Experiment gives Zr (P63/mmc) a volume of 23.28 Å³/atom (diffraction).
Task: estimate the revPBE+D3 result for hexagonal close-packed zirconium.
Answer: cell volume per atom 22.1 Å³ per atom

Experimentally, Pb5Ge3O11 (P3) has a shear modulus of 23.91 GPa (trigonal, single crystal, 298 K, Hill average of single-crystal constants, adiabatic, resonance), a Poisson's ratio of 0.249 (trigonal, single crystal, 298 K, Hill average of single-crystal constants, adiabatic, ultrasonic pulse), a C11 of 68 GPa (298 K, ultrasonic), a C12 of 25.7 GPa (298 K, ultrasonic) and a C13 of 18.9 GPa (298 K, ultrasonic).
Task: estimate the DFT-LDA result for Pb5Ge3O11 (PGO) in P3.
Answer: effective isotropic shear modulus μ 23.5 GPa, tensile modulus (isotropic) 59.5 GPa, isotropic Poisson ratio ν 0.265, stiffness matrix element C11 70.2 GPa, stiffness matrix element C12 27.0 GPa and stiffness matrix element C13 22.2 GPa

Experiment gives Y3Sc2Al3O12 (Ia-3d) a volume of 11.55 Å³/atom (diffraction).
Q: What does optB86b-vdW give for Y3Sc2Al3O12 garnet?
A: The cell volume per atom is 11.8 Å³ per atom.

Task: estimate the DFT (PBEsol) result for LiSn2As2 in R-3m.
Answer: cell volume per atom 22.8 Å³ per atom